First-principles data

Sb2Se2Te, sheet, two layers, parallel, Se over Se | PET-MAD-S 1.6+D3(BJ) (machine-learned potential) | bilayer binding energy: 0.359 J/m²
ordered PbZr$_{0.5}$Ti$_{0.5}$O$_3$ (P4mm), 2:2 superlattice | PET-OMAD-S+D3(BJ) (machine-learned potential) (remark: doubtful: it relaxed to a cell whose proportions differ from the given one's by over 8%) | average volume per atom: 13.1 A^3/atom
cubic perovskite SrSnO$_3$ | HSE06@PBE | calculated electronic band gap: 2.78 eV [observed: SrSnO3 (perovskite, Pnma): optical gap = 4.06 eV]
CsAlF$_4$ (I$\bar{4}$m2) | r2SCAN meta-GGA | reciprocal of the direction-averaged inverse hole effective mass: 5.120 m0
Heusler Co$_2$FeSi | DFT-LDA (remark: doubtful: it includes the strain energy of another functional's geometry) | ΔE$_f$: -0.35 eV per atom [observed: formation enthalpy = -154 kJ/mol (powder, 298 K, high-temperature direct synthesis calorimetry)]
ordered Sn$_{0.5}$Ge$_{0.5}$Se$_{0.5}$Te$_{0.25}$S$_{0.25}$ (Pm), 2:2 superlattice | r2SCAN+rVV10 | reciprocal of the direction-averaged inverse hole effective mass: 0.464 m0
Bi2SeTe2, sheet | HSE06 hybrid DFT | calculated electronic band gap: 1.39 eV
ordered HfSTe$_{0.5}$Se$_{0.5}$ (P3m1), 3:3 superlattice | PBE+D3(BJ) | near-Fermi-level density of states (DOS, window half-width ≈ 0.4 eV): 0.165 states/eV per atom
WSeTe, ultrathin sheet, double layer, interlayer rotation 180°, Te at the Se top site | PW91 | calculated direct gap E$_g$,dir: 0.941 eV
MnNiSi (P6$_3$/mmc) | PET-OMat-S (machine-learned potential) | average volume per atom: 11.5 A^3/atom
Mn2AsP (P21/c), 2 + 2 superlattice | PET-OMat-S (machine-learned potential) | ΔE$_f$: -0.48 eV per atom
ZrSnS$_2$TeSe (P3m1), 1:1 superlattice | PBE+D3(BJ) | average volume per atom: 24.8 A^3/atom
SnSiO4 (Pmn21) | DFT (PBEsol) | average electron effective mass: 0.30 m0
Ge$_2$Sb$_2$S$_5$, ultrathin sheet | DFT-LDA | calculated direct gap E$_g$,dir: 0.700 eV
ordered In$_{0.5}$Ga$_{0.5}$O, ultrathin sheet, 180°-twisted bilayer with O in the hollow position | DFT (PBE) (remark: doubtful: the smearing may have much effect on the result) | EA: 7.11 eV
BiSbTe$_3$, ultrathin sheet, bilayer, parallel stacking, Te over Te | MACE-MPA-0+D3(BJ) (machine-learned potential) | bilayer binding energy: 0.268 J/m²